First-principles data

| Crystal | Symmetry | Functional | Remark | Result | experiment |
|---|---|---|---|---|---|
| HgRb2Te | Fm-3m | r2SCAN | - | volume 40.0 A^3/atom | - |
| Li2BeTiS4 | I-4 | r2SCAN | - | net spin moment 0.00 μB/atom | - |
| O3TlU | Fd-3m | r2SCAN | - | bulk modulus K 97 GPa | - |
| BiZr3 | P6_3/mmc | r2SCAN | - | density 8.72 g cm⁻³; E_coh 5.06 eV/atom; density of states at the Fermi energy 1.281 per eV per atom | - |
| EuRhSn2 | Cmcm | r2SCAN | - | volume 23.2 A^3/atom | - |
| Cs4GdKS4 | I-4 | PBE | - | volume 39.9 A^3/atom | - |
| molybdenum pentachloride | P-1 | r2SCAN+U+rVV10 | the magnetic order is undecided | net spin moment 0.17 μB/atom | - |
| Rb2NaYF6 | I4/m | r2SCAN+rVV10, at 300 K with vibrations | - | equilibrium volume at room temperature (r2SCAN + phonons) 17.32 A^3/atom | Rb2NaYF6 (Fm-3m): volume 17.59 Å³/atom (diffraction) |
| CsLuMo2O8 | Pccm | r2SCAN | - | volume 15.8 A^3/atom | - |
| barium zinc fluoride | Cmc2_1 | r2SCAN+rVV10 | - | net spin moment 0.00 μB/atom | - |
| SnP2SeS5 | P1 | HSE06+D3 | - | formation energy from the elements -0.33 eV/atom | - |
| Bi2IO4Y | P4/mmm | r2SCAN+rVV10 | - | density 7.97 g cm⁻³; decomposition energy ΔE_d (compound minus competing phases) -68 meV atom⁻¹; E_coh 4.94 eV/atom | - |